{"formula": "orthorhombic barium titanium germanate", "sg": "Cmm2", "xc": "r2SCANh", "static dielectric constant": 20.5}
{"formula": "monoclinic cobalt phosphorus trisulfide", "sg": "C2/m", "xc": "optB88-vdW", "volume [Å³ per atom]": 17.9}
{"formula": "rock-salt indium monotelluride", "xc": "vdW-DF2", "remark": "the same as its TO mode, since it is a metal in this method", "LO phonon at Γ [cm⁻¹]": 53.0}
{"formula": "delafossite copper indium oxide", "xc": "rev-vdW-DF2", "volume [Å³ per atom]": 13.9, "lab value": "volume = 13.60 Å³/atom (diffraction)"}
{"formula": "layered lithium cobalt oxide", "xc": "AM05", "remark": "without LO-TO splitting", "highest zone-center phonon [cm⁻¹]": 582, "lab value": "highest zone-centre phonon = 595 cm⁻¹ (rhombohedral layered, Raman spectroscopy)"}
{"formula": "tetragonal dimanganese antimonide", "sg": "P4/nmm", "xc": "HSE06", "volume [Å³ per atom]": 20.3, "lab value": "volume = 18.17 Å³/atom (diffraction)"}
{"formula": "paraelectric antimony sulfoiodide", "xc": "B3LYP", "remark": "it relaxed far from the starting structure", "computed band gap [eV]": 2.85, "lab value": "band gap = 1.89 eV (paraelectric orthorhombic Pnma, single crystal, 300 K, optical absorption spectroscopy)"}
{"formula": "tetragonal cobalt tantalate", "sg": "P4₂/mnm", "xc": "PBE+U", "electronic permittivity": 5.70}
{"formula": "YbAs", "sg": "Fm-3m", "xc": "BLYP", "volume [Å³ per atom]": 26.0, "lab value": "volume = 23.12 Å³/atom (diffraction)"}
{"formula": "orthorhombic strontium thiogallate", "sg": "Fddd", "xc": "PBEsol", "computed least direct gap [eV]": 2.79}
{"formula": "L12 Rh₃Ti", "xc": "BEEF-vdW", "lattice constant a [Å]": 3.866, "lab value": "a = 3.822 Å (diffraction)"}
{"formula": "cubic barium fluoride", "case": "at the r2SCAN geometry", "xc": "r2SCAN with spin-orbit coupling, by independent particles and with the shift to HSE06's gap, at long wavelengths", "refractive index": 1.50, "birefringence": 0.000, "lab value": "refractive index = 1.46 (at 588 nm)"}
{"formula": "beta-uranium trioxide", "sg": "P2₁", "xc": "SCAN", "remark": "it relaxed far from the starting structure", "volume [Å³ per atom]": 15.1, "lab value": "UO3 (Pm-3m): volume = 17.82 Å³/atom (diffraction)"}
{"formula": "cubic Ru₄CeP₁₂", "sg": "Im3̄", "xc": "LAK", "computed least direct gap [eV]": 0.45, "lab value": "band gap = 0.09 eV (filled skutterudite, resistivity)"}
{"formula": "monoclinic strontium gallate", "sg": "P2₁/c", "xc": "HSE06+D3", "electronic permittivity": 3.05}
{"formula": "benitoite (TiBaSi₃O₉)", "xc": "revPBE", "lattice constant a [Å]": 6.765, "lattice constant c [Å]": 9.936, "lab value": "a = 6.61, c = 9.72 Å (benitoite)"}